First-principles data

Calculations on Pb4SnSe2Te3 in R-3m, no. 166 with HSE06 yield a mean atomic volume of 32 Å³ per atom.
In the lab, Hf (P63/mmc) shows a volume of 22.38 Å³/atom (diffraction). With r2SCAN, we obtain for hafnium (Hf) in Pm-3n, no. 223 a mean atomic volume of 22 Å³ per atom.
Calculations on Ge2Si11C in Imm2, no. 44 (under an applied pressure of 12 GPa) with r2SCAN yield a mean atomic volume of 17 Å³ per atom.
Calculations on Lu5BiS4 in Immm, no. 71 with PET-OMAD-S (machine-learned potential) yield a mean atomic volume of 21 Å³ per atom.
Calculations on Ta4Ir5Bi5 in I-4, no. 82 with PBEsol yield a mean atomic volume of 22 Å³ per atom.
With HSE06, we obtain for Rb2PbSb2 in Ibam a mean atomic volume of 46 Å³ per atom.
In experiments on unstrained SrAl2O4 (P21), the volume is 13.71 Å³/atom (diffraction). With rigid-ion Morse (force field), we obtain for SrAl2O4 in P21 (-0.5% biaxial strain in the (100) plane) a mean atomic volume of 13 Å³ per atom.
With r2SCAN, we obtain for SrAg3 in R-3m, no. 166 a mean atomic volume of 25 Å³ per atom.
Calculations on ordered Cs2CaCl2I0.5Br1.5 in Amm2, no. 38 (uniaxial strain ε = +0.5% along [010]) with HSE06 yield a mean atomic volume of 40 Å³ per atom.
With PET-OMAD-S (machine-learned potential), we obtain for Ga2Al4P5As in P3m1, no. 156 a mean atomic volume of 21 Å³ per atom.
With PET-OMAD-S (machine-learned potential), we obtain for ordered Hf0.5Zr0.5Mo2O8 in Pm, no. 6 (+0.8% equibiaxial strain in (001)) a mean atomic volume of 18 Å³ per atom.
Calculations on Lu4ScTl5 in P4/mmm with PBEsol yield a mean atomic volume of 24 Å³ per atom.